[RPA] millerite (NiS) [R3m], on the r2SCAN structure: cohesive energy (E_c) = 3.87 eV atom⁻¹; vs expt.: cohesive energy 4.12 eV per atom (millerite)
[LC-ωPBE] SbSBr [Pnma, #62], after r2SCAN+rVV10 structural relaxation: theoretical E_gap = 6.81 eV; vs expt.: band gap 2.2 eV